DFT results

Within MN12-SX, hexagonal GeO2 is found to have an electron effective mass m* of 0.44 m₀.
Within r2SCAN+D3(BJ), HfTiVTe6 (P3m1) is found to have a heat of formation of -0.73 eV/atom.
C5H5ClISb (P2_1/m) was studied in r2SCAN+D3(BJ), where its theoretical bandgap equals 1.60 eV.
Within PET-OMat-S+D3(BJ) (machine-learned potential), C14H4S12 (P-1) (ε_biax = +2.4% in the (010) plane) is found to have an average volume per atom of 15.3 Å3/atom. In experiments on unstrained C14H4S12 (P-1), the volume is 15.67 Å³/atom (292 K, diffraction).
Within r2SCAN, ScSb2O4Cl (P4/mmm) (in the LuSb2O4Cl lattice) is found to have a mean nearest-neighbour (NN) spacing of 2.314 angstrom and an average Sc-site bond length (8 nearest neighbors) of 2.276 angstrom.
Within r2SCAN+D3(BJ), PtTiS2Te2 (P2/m) is found to have an average volume per atom of 23.5 Å3/atom.
Within PET-OMat-S (machine-learned potential), CoNi2CuSn4 intermetallic (P3m1) (remark: without LO-TO splitting) is found to have a top zone-centre optical mode of 236 cm⁻¹.
Within HSEsol, Ru4Zr2HfGe2Si2 (Immm) (in the HfZr2Ni4Ge2Si2 lattice) is found to have a theoretical bandgap of 0.00 eV.
Within r2SCAN, Hf2Ti2Mn3Ir (Pmmm) (+1.6% biaxial strain in the (100) plane) (remark: doubtful) is found to have a theoretical bandgap of 0.00 eV.
Ta6V6PdPt3 intermetallic (R3) was studied in MACE-MPA-0 (machine-learned potential), where its Hill-averaged shear modulus GH equals 92.74 GPa, its polycrystalline Young's modulus (Hill) equals 245.3 GPa, its elastic stiffness coefficient c11 equals 352.7 GPa, its elastic stiffness coefficient c12 equals 164.8 GPa, its elastic stiffness coefficient c13 equals 175.0 GPa and its elastic stiffness coefficient c33 equals 337.6 GPa.
the lead iridium bismuth oxide Pb2IrBiO6 (R-3) was studied in r2SCAN, where its heat of formation equals -1.06 eV/atom.
the titanium tantalum vanadium carbide Ti2TaV3C4 (P-3m1) (at 4 gigapascals) was studied in r2SCAN, where its unit cell dimension a equals 3.024 angstrom, its cell length c equals 14.39 angstrom, its ρ_calc equals 6.955 g/cc, its mean nearest-neighbour (NN) spacing equals 2.055 angstrom, its min. Ta–1NN distance equals 2.217 angstrom and its maximum first-shell bond length around tantalum equals 2.217 angstrom.
Within SevenNet-0+D3(BJ) (machine-learned potential), the lithium lutetium fluoride LiLuF4 (I4_1/a) (I41/a starting geometry) is found to have an average volume per atom of 11.5 Å3/atom.
Within MACE-MPA-0+D3(BJ) (machine-learned potential), the uranium cadmium oxide UCdO4 (R-3m) (ε_biax = +3% in the (0001) plane) is found to have an elastic strain energy of 13.11 meV atom⁻¹ and a mean in-plane normal stress in the tension-positive convention of 5.293 GPa.
1T-HfTe2 (P-3m1) (under +2.25% shear between [1-100] and [11-20]) was studied in HSE06+D3(BJ), where its theoretical bandgap equals 0.00 eV.
Within PBEsol, the sodium cadmium bromide Na2CdBr4 (Cmmm) is found to have a polycrystalline transverse sound velocity of 1.520 km/s and a θD from the mean sound velocity of 163.7 K.